DFT results

[HSE06] Sm4O4Se3 [No. 38] (remark: 4f levels left out): calculated least direct gap = 2.17 eV, calculated band gap with spin-orbit coupling = 2.12 eV [expt.: band gap = 1.9 eV (diffuse reflectance), optical gap = 1.9 eV (roughly, at an unstated temperature, by diffuse reflectance)]
[Boltzmann equation in the hybrid HSE06] tantalum borate [No. 141], temperature: 300: mean lattice thermal conductivity at 300 K by the Boltzmann equation in HSE06 = 48.49 W/(m K), lattice thermal conductivity in its worst direction at 300 K by the Boltzmann equation in HSE06 = 44.78 W/(m K), ratio of the best direction's lattice thermal conductivity to the worst's at 300 K by the Boltzmann equation in HSE06 = 1.25, mean width of the phonons, as a share of their frequency, at 300 K by the Boltzmann equation in HSE06 = 0.61 %, share of the lattice thermal conductivity that is tunnelling between modes at 300 K by the Boltzmann equation in HSE06 = 0.93 %
[ensemble Monte Carlo (on r2SCAN's valleys corrected by HSE06)] SrIn2P2 [P63/mmc]: mean velocity of electrons over their first 50 nm at 100 kV/cm = 2.59 10⁷ cm/s, drift velocity of electrons at 100 kV/cm = 0.76 10⁷ cm/s
[the bands' velocities (r2SCAN, with PBEsol's spin-orbit correction)] AuMgCa [No. 62]: plasma energy in r2SCAN, with any correction for spin-orbit coupling = 4.05 eV
[r2SCAN] AgCd2AlTe4 [I-4], temperature: 300: lattice thermal conductivity in its best direction at 300 K by the Boltzmann equation in r2SCAN = 2.29 W/(m K), mean lattice thermal conductivity with one isotope of each element at 300 K by the Boltzmann equation in r2SCAN = 2.21 W/(m K), share of the heat-carrying phonons' scattering that is by four-phonon collisions at 300 K by the Boltzmann equation in r2SCAN = 23.4 %, free path beyond which half of the heat is carried at 300 K by the Boltzmann equation in r2SCAN = 119.9 nm, lattice thermal conductivity along a at 300 K by the Boltzmann equation in r2SCAN = 2.29 W/(m K), lattice thermal conductivity along b at 300 K by the Boltzmann equation in r2SCAN = 2.29 W/(m K)
[linear response in r2SCAN] Al3ZnSc4 [No. 166]: electron-phonon coupling λ = 0.18
[r2SCAN] Ir2MgSi2 [No. 139]: calculated band gap = 0.00 eV
[HSE06] RaAlBO3F2 [No. 190]: calculated band gap = 7.74 eV
[r2SCAN+rVV10] SbTe2Se6 [No. 12]: width of the hyperbolic range of photon energy = 0.00 eV, chroma C* = 3, lightness L* = 77, redness a* = -1, yellowness b* = -3, least plasma energy over polarisations = 1.57 eV
[the bands' velocities (r2SCAN, with PBEsol's spin-orbit correction)] In3Nb12Ta [No. 202], spin-orbit: if heavy: plasma energy in r2SCAN, with any correction for spin-orbit coupling = 2.98 eV
[r2SCAN] TaZrO4(10-1) surface [No. 14]: work function = 4.32 eV
[r2SCAN] Sn5Au3Na2 [No. 36]: shear modulus = 19 GPa, Young's modulus = 53 GPa
[r2SCAN] Hf8MnTe6 [No. 59]: volume = 25.2 Å³/atom
[r2SCAN] MnK3O3 [No. 14]: magnetic moment = 0.00 μB/atom
[r2SCAN] TcHfB2 [No. 62]: spread of the superconducting gap over the Fermi surface in r2SCAN = 36 %, coherence length without defects = 260.9 nm, London penetration depth without defects in r2SCAN = 99 nm, product of λ and the phonons' mean square energy in r2SCAN = 787 meV², logarithmic mean energy of the phonons that couple in r2SCAN = 29.2 meV
[phonons alone in PBEsol, at 300 K] Al4NiSr [No. 63]: mean free path of electrons at 300 K = 9.6 nm